Calculated properties

tetragonal Cu2MgSiTe4 (101) surface (I-42m), outermost layer half a layer of Mg, subsurface Te, from the bulk band edges | r2SCAN+rVV10 | electron affinity χ: 4.0 eV
alpha-SnSe (Pnma), (100) surface, ending in Sn over Se, from the bulk band edges | r2SCAN+rVV10 | electron affinity χ: 3.8 eV; vs experiment: electron affinity = 4.03 eV (orthorhombic (GeS-type, Pnma), (100) face, photoemission plus optical absorption)